Computed values

Calculations on In$_{2}$Ga$_{3}$AlN$_{6}$ [P3m1, trigonal] with DFT-PBEsol yield a density of 6.063 g/cm³, a mean distance to the nearest neighbour of 1.959 Å, a lattice constant a of 3.275 Å, a lattice constant c of 16.21 Å and a mean distance from the N site to its 4 nearest neighbours of 2.015 Å.

With MS2, we obtain for WTiSe$_{2}$Te$_{2}$ [P$\bar{6}$m2, hexagonal] a theoretical band gap of 0.00 eV.

Calculations on HfZrSi$_{2}$O$_{8}$ [P2, monoclinic] with TPSS (remark: doubtful: it includes the strain energy of another functional's geometry) yield an energy of formation of -2.95 eV/atom.

With MACE-MPA-0+D3(BJ) (machine-learned potential), we obtain for Li$_{8}$HfO$_{6}$ [R$\bar{3}$, rhombohedral] (biaxially strained by +1.5% in the (0001) plane) an energy relative to the unstrained cell of 2.704 meV/atom and a mean in-plane stress, positive in tension of 3.226 GPa.

With PET-OMAD-S (machine-learned potential), we obtain for InBN$_{2}$ [P$\bar{6}$m2, hexagonal] a volume of 11.5 Å³/atom.

With DFT-PBE, we obtain for Na$_{3}$Bi$_{2}$ [C2/c, monoclinic] a density of states within about 0.2 eV of the Fermi level of 0.322 states/eV per atom.

Calculations on RuSTe [Cm, monoclinic] with DFT-r2SCAN yield a density of states within about 0.2 eV of the Fermi level of 0.538 states/eV per atom.

With DFT-r2SCAN, we obtain for SrS2 [I4/mmm] a hole mass (harmonic mean over directions) of 0.891 m_e.

With AM05, we obtain for Zr$_{2}$HfO$_{6}$ [P$\bar{3}$m1, trigonal] (external pressure of 5 GPa) a mean electron mass of 0.84 m_e.

Calculations on NbWO4 [Cmmm] (+2.25% shear strain between [001] and [100]) with DFT-PBEsol yield an energy relative to the unstrained cell of 2.435 meV/atom and a shear stress of 3.048 GPa.

Calculations on Ti$_{2}$V$_{2}$Si$_{3}$Ge [Pm, monoclinic] (under uniaxial strain of +1% in the [010] direction) with DFT-PBE yield a volume of 14.5 Å³/atom.

With DFT-r2SCAN, we obtain for NaBr [Fm-3m] (on the lattice of AgBr) a hole mass (harmonic mean over directions) of 0.957 m_e.

Calculations on ZnPbSSe [P3m1, trigonal] (external pressure of 1.5 GPa) with DFT-r2SCAN yield a theoretical smallest direct gap of 1.634 eV.

Calculations on WMoS$_{3}$Se [Cm, monoclinic] (biaxially strained by -3% in the (100) plane) with PET-OMat-S+D3(BJ) (machine-learned potential) yield an energy relative to the unstrained cell of 26.44 meV/atom and a mean in-plane stress, positive in tension of -8.318 GPa.

With DFT (LDA), we obtain for Ni$_{3}$Cu$_{3}$Sn$_{2}$ [P$\bar{6}$m2, hexagonal] (applied [11$\bar{2}$0]–[1$\bar{1}$00] shear of +1.5%) a theoretical band gap of 0.00 eV.

With DFT-PBEsol, we obtain for Ni4InBi [P-6m2] an energy of formation of 0.05 eV/atom.

With PET-OMAD-S+D3(BJ) (machine-learned potential), we obtain for ordered GaTe$_{0.5}$Se$_{0.5}$ [P$\bar{6}$m2, hexagonal] (under uniaxial strain of -2% in the [11$\bar{2}$0] direction) a volume of 25.2 Å³/atom.

With DFT (LDA), we obtain for TiSi (titanium monosilicide) [Fm$\bar{3}$m, cubic] a density of states within about 0.2 eV of the Fermi level of 0.299 states/eV per atom and a mean Fermi velocity of 3.589 10⁵ m/s.

As measured, GaP0.5As0.5 (alloy, F-43m) has a smallest direct gap of 2.04 eV (polycrystal, 1e+17 carriers per cm³, 300 K, electroreflectance). Calculations on ordered GaP$_{0.5}$As$_{0.5}$ [P3m1, trigonal] with PBE0 yield a theoretical smallest direct gap of 2.362 eV.

Calculations on L12 LiAu$_{3}$ with RPBE yield a bulk modulus of 88 GPa.

With HSEsol, we obtain for La$_{2}$NiSiO$_{6}$ [P4/mmm, tetragonal] (external pressure of 9 GPa) (remark: not the ground state) a net moment of 0.20 μB/atom.

With PBE+U, we obtain for NaRhVO$_{4}$ [Pnma, orthorhombic] a net moment of 0.00 μB/atom.

Calculations on GeCO$_{4}$ [F$\bar{4}$3m, cubic] with DFT-PBE yield a lowest optical phonon at the zone centre (negative if imaginary) of -256.7 cm⁻¹ and a mean electronic relative permittivity of 2.633.

As measured, Rh (Fm-3m) has a volume of 13.75 Å³/atom (diffraction). With DFT-PBEsol, we obtain for hexagonal close-packed metallic rhodium a volume of 13.7 Å³/atom.